First-principles data

PET-OMAD-S (machine-learned potential) predicts that Ba3Ca (P63/mmc, hexagonal) has an atomic volume of 53.7 Å^3/atom.

PBE+D3(BJ) predicts that rock-salt HgTe (Fm-3m) has a density of states within about 0.2 eV of the Fermi energy of 0.599 states/eV per atom and a mean Fermi velocity ⟨vF⟩ of 7.748 10⁵ m/s.

PBE gives titania (R-3m, rhombohedral) an atomic volume of 24.7 Å^3/atom. As measured, TiO2 (P42/mnm) has a volume of 10.39 Å³/atom (300 K, diffraction).

PET-OMAD-S (machine-learned potential) gives WAs (I41md) (on the lattice of TaAs) an arithmetic mean of the Voigt and Reuss shear moduli of 60.39 GPa, a modulus of elasticity (Hill average) of 160.3 GPa, an elastic stiffness constant C11 of 223.7 GPa, an elastic stiffness constant C12 of 146.6 GPa, an elastic stiffness constant C13 of 116.3 GPa and an elastic stiffness constant C33 of 195.9 GPa.

PBEsol gives platinum monosulfide (P42/mmc, tetragonal) ((001) plane strained biaxially by -2%) (remark: without LO-TO splitting) a highest-frequency Γ mode without LO–TO splitting of 479 1/cm.

revTPSS predicts that WMoGe2Si2 (Cm, monoclinic) ((010) plane strained biaxially by -1%) has a density of states within about 0.4 eV of the Fermi energy of 0.180 states/eV per atom.

PBE predicts that a nanosheet of Ge2SSe (remark: doubtful) has a unit cell dimension b of 4.393 Å.

PBE0@PBE predicts that MgZn6O7 (C2/m, monoclinic) (uniaxial [010] strain of +2.4%) has a calculated E_gap of 3.74 eV.